First-principles data

| crystal | symmetry | case | measured | method | remark | result |
|---|---|---|---|---|---|---|
| K2MnSi2O6 | C2221 | - | - | DFT (r2SCAN) | - | maximum local spin moment 4.470 μ_B |
| rocksalt tin monophosphide | Fm-3m, no. 225 | +1.5% uniaxial strain along [001] | - | PBE+D3(BJ) | - | V/N 21.7 Å³ per atom |
| trigonal GaB5N4P2 | P3m1, no. 156 | - | - | PBE+D3(BJ) | - | V/N 10.7 Å³ per atom |
| HfVS4 | - | atomically thin sheet, +0.8% uniaxial strain in its plane, at right angles to a shortest lattice vector | - | DFT (PBEsol) | - | in-plane strain perpendicular to the loading direction -0.118 % |
| wurtzite GaAs | P63mc | +0.75% uniaxial strain along [0001] | - | DFT (r2SCAN) | - | wavenumber of the lowest-lying optical phonon at the Brillouin zone centre (negative if imaginary) 61.23 cm-1 |
| hexagonal AlMoGeN | P-6m2, no. 187 | at 1.5 GPa | - | rev-vdW-DF2 | - | V/N 13.7 Å³ per atom |
| hexagonal Zr3O | P6_322, no. 182 | +1.5% biaxial strain in the (10-10) plane, other dimensions held | - | DFT (PBEsol) | doubtful: the average over energy may be far from the value at the Fermi level itself, and can even change the other way | N(E) within ~0.2 eV of EF 0.748 states/eV per atom |
| Pt2Se3S | - | sheet | - | DFT (r2SCAN) | - | ionisation energy 6.11 eV |
| ZrTiH2 | Pmmm | -1% biaxial strain in the (010) plane | - | DFT (PBE) | - | first-shell Ti bond distance (max.) 1.881 Å; strain perpendicular to the (010) plane 0.908 % |
| rhombohedral NbAl5 | R-3c, no. 167 | - | - | MACE-MPA-0 (machine-learned potential) | - | bulk modulus B 129 GPa |
| 2H-WSe2 | P63/mmc | +1.5% biaxial strain in the (0001) plane | unstrained WSe2 (P63/mmc): volume 20.15 Å³/atom (diffraction) | GFN1-xTB (tight binding) | - | V/N 19.3 Å³ per atom |
| tetragonal InBP2 | P-4m2, no. 115 | - | - | DFT (PBEsol) | - | elastic stiffness constant C33 201.2 GPa; elastic stiffness constant C44 69.95 GPa; Voigt-Reuss-Hill Poisson ratio ν_VRH 0.267; Vickers hardness (empirical model) 8.412 GPa; vL (polycrystal) 6.275 km s⁻¹; transverse wave speed cT in a polycrystalline solid 3.541 km s⁻¹ |
| orthorhombic Ca2In2O5 | Ima2, no. 46 | - | - | HSE06@PBE | - | calculated direct band gap 2.257 eV |
| rutile tungsten dioxide | P4_2/mnm, no. 136 | +1.2% biaxial strain in the (001) plane | - | DFT-LDA | - | calculated E_gap 0.00 eV |
| trigonal ZrWSi | P3m1, no. 156 | - | - | DFT-LDA | - | calculated E_gap 0.00 eV |
| cubic strontium titanate | Pm-3m, no. 221 | - | volume 11.91 Å³/atom (diffraction) | DFT (PBEsol) | - | V/N 11.8 Å³ per atom |
| cubic K2AuGaH6 | Fm-3m, no. 225 | at 3 GPa | - | revPBE+D3(BJ) | - | N(E) within ~0.2 eV of EF 0.120 states/eV per atom |
| monoclinic LaAlTa2O8 | C2, no. 5 | - | - | DFT (r2SCAN) | - | electron effective mass 0.97 m₀ |
| cotunnite-type strontium hydride | Pnma, no. 62 | - | - | DFT (PBEsol) | without LO-TO splitting | highest phonon wavenumber at q = 0 (without LO–TO splitting) 1059 cm-1 |
| trigonal YAl2Si2 | P-3m1, no. 164 | - | volume 20.06 Å³/atom (diffraction) | WC | - | V/N 19.8 Å³ per atom |
| InAlAsSb | Pm | - | - | DFT (PBEsol) | - | In-site bond length averaged over the 4 nearest neighbours 2.709 Å |
| rhombohedral GaBP2 | R3m, no. 160 | - | - | MACE-MPA-0 (machine-learned potential) | - | elastic stiffness constant C44 44.41 GPa |
| orthorhombic KCoO2 | Cmme, no. 67 | - | KCoO2 (P4/nmm): volume 14.36 Å³/atom (diffraction) | DFT (PBEsol) | - | V/N 13.9 Å³ per atom |
| cubic perovskite lanthanum scandate | - | - | - | MACE-MPA-0+D3(BJ) (machine-learned potential) | - | formation enthalpy -3.59 eV atom⁻¹ |
| hexagonal ReSSe | P-6m2, no. 187 | - | - | PBE+D3(BJ) | - | V/N 17.9 Å³ per atom |
| tetragonal ordered Mg0.5Zn0.5O | P-4m2, no. 115 | at 15 GPa | Mg0.5Zn0.5O (alloy, P63mc): band gap 4.5 eV (film) | HSEsol | - | calculated direct band gap 3.911 eV |
| tetragonal Pb3SnS4 | P4/mmm, no. 123 | +2.4% biaxial strain in the (110) plane, other dimensions held | - | DFT (PBEsol) | - | E_strain 13.68 meV atom⁻¹; mean in-plane normal stress in the tension-positive convention 3.379 GPa |
| GeSb2SeTe3 | - | atomically thin sheet, -1.5% biaxial strain in its plane | - | DFT (PBEsol) | - | avg. NN distance rNN 2.905 Å; separation of the outermost nuclei along the surface normal 10.81 Å; shortest bond length from Te to its first coordination sphere 2.767 Å; first-shell Te bond distance (max.) 3.177 Å |
| orthorhombic ordered In0.25Ga0.5Al0.25P | Amm2, no. 38 | -2% biaxial strain in the (100) plane | - | HSE06@PBE | - | calculated E_gap 1.91 eV |
| trigonal ordered AgCl0.5I0.5 | P3m1, no. 156 | - | - | DFT-LDA | - | electron effective mass 0.18 m₀ |
| ScNbN2Br2 | P-6m2 | - | - | MACE-MPA-0 (machine-learned potential) | - | V/N 18.8 Å³ per atom |
| tetragonal ordered Ga0.5Al0.5N | P4/mmm, no. 123 | - | - | GW (G₀W₀@PBE) | - | calculated direct band gap 3.185 eV |